Calculated properties

Calculations on PbGe3C2 in P3m1 with DFT (LDA) yield a theoretical band gap of 0.00 eV.
With DFT-HSE06, we obtain for Nb₃Zr₂W₃ in Immm (+3.6% shear strain between [100] and [001]) a theoretical band gap of 0.00 eV.
Calculations on MnZrO₃ in R3c (+1.5% biaxial strain in the (0001) plane) with DFT-r2SCAN yield a volume of 12.3 Å³ per atom.
Calculations on CoIrF6 in R-3 with DFT-r2SCAN yield a density of states within about 0.4 eV of the Fermi level of 0.562 states/eV per atom, a spin polarisation near the Fermi level of -72.51 % and a largest spin moment on one atom of 2.907 μB.
Experimentally, Li3N (P6/mmm) has a formation enthalpy of -166.1 kJ/mol, or -0.4304 eV/atom (powder, high-temperature oxide melt drop solution calorimetry). With RPA@r2SCAN, we obtain for Li₃N (trilithium nitride) in Pm3̄m an energy of formation of -0.44 eV per atom.
Calculations on Mg₃P₂ (trimagnesium diphosphide) in C2/m with DFT-PBEsol yield a hole mass (harmonic mean over directions) of 0.469 m_e.
Calculations on K2MgH4 in I4/mmm with HSE06@PBE yield a theoretical band gap of 4.57 eV.
Calculations on Zr₄AsSe₅ in C2/m with MACE-MPA-0 (machine-learned potential) yield a volume of 24.0 Å³ per atom.
Calculations on BaSrS₂O₈ in P3̄m1 with DFT-r2SCAN yield a mean electron mass of 0.68 electron masses.
Calculations on Fe5CoNi in Cm with optB88-vdW yield a density of states within about 0.2 eV of the Fermi level of 0.858 states/eV per atom, a spin polarisation near the Fermi level of -61.14 % and a largest spin moment on one atom of 2.662 μB.
Calculations on In₅Ga₃Te₄Se₄ in P3m1 (at 2 GPa) with HSE06+D3 yield a theoretical band gap of 0.67 eV.
With vdW-DF2, we obtain for AgS₂TaO₇ in Cmcm (remark: doubtful: it includes the strain energy of another functional's geometry) an energy of formation of -1.68 eV per atom.
Calculations on BeGePSb in Cc with DFT-r2SCAN yield a mean electron mass of 0.30 electron masses.
Calculations on CsHgN₃O₆ in R3 (-4.5% biaxial strain in the (0001) plane) with WC (remark: doubtful) yield a hole mass (harmonic mean over directions) of 1.261 m_e.
Calculations on TaW₃S₅Se₃ in Cm (+1% biaxial strain in the (100) plane) with vdW-DF-cx yield a density of states within about 0.4 eV of the Fermi level of 0.250 states/eV per atom.
With SCAN, we obtain for LuAgS₂ in I4₁md (at 6 GPa) a hole mass (harmonic mean over directions) of 0.457 m_e.
Calculations on Ga4Al4Se7S in P3m1 (+1.5% biaxial strain in the (0001) plane) with mBEEF yield a theoretical band gap of 1.25 eV.
In experiments on SrRuO3 (Pnma), the ordered moment is 1.4 μB (for Ru, neutron powder diffraction). With DFT-HSE06, we obtain for SrRuO3 in I4/mcm a largest spin moment on one atom of 1.439 μB.
Calculations on Mg4Cd2STe5 in P3m1 with PET-MAD-S 1.6 (machine-learned potential) yield a volume of 25.5 Å³ per atom.
With DFT-r2SCAN, we obtain for V5Al in C2/m (on the lattice of Cr5Al) a theoretical band gap of 0.00 eV.
Calculations on TeOBr₄ in I4/m with r2SCAN+rVV10 yield a hole mass (harmonic mean over directions) of 1.970 m_e.
Calculations on 4Hc-tantalum(IV) selenide in P6₃mc (+0.5% biaxial strain in the (0001) plane) with r2SCAN+D3(BJ) yield a strain normal to the (0001) plane of -0.158 %.
Calculations on NiAl2Se4 in C2/m with SevenNet-l3i5 (machine-learned potential) (remark: not the ground state) yield a volume of 19.2 Å³ per atom.
With DFT-r2SCAN, we obtain for Ga₅Al₃Se₇S in P3m1 a theoretical smallest direct gap of 1.253 eV.